Calculated properties

Formula; Space group; System; Theory; Remark; Calculated smallest direct gap [eV]; observed
RaO; P63/mmc; -; LDA+SOC; -; 2.099; -
MgSn2O3; C2/m; -3% biaxial strain in the (001) plane, other dimensions held; DFT (LDA); -; 1.843; -
trigonal Br3FH2Sc2; P3m1, trigonal; -; sX-LDA; -; 3.869; -
monoclinic CaGe2O8Pb3; C2, monoclinic; +0.5% uniaxial strain along [010]; DD-r2SCANH; -; 4.907; -
C10H16O5; P1; -; HSE06+D3(BJ); -; 7.244; -
orthorhombic LaNO2Zr; Imma, orthorhombic; -; HSE06@PBE; -; 3.172; LaNO2Zr (Pnma): band gap 2.8 eV
triclinic NbS3; -; -; GFN1-xTB (tight binding); doubtful; 0.497; NbS3 (type II, P21/m): band gap 0.38 eV (Peierls (CDW) gap 2Δ, below the Peierls transition, resistivity)
rhombohedral Cl3Rb; R-3m, rhombohedral; -; GW (G0W0@PBE); -; 6.219; -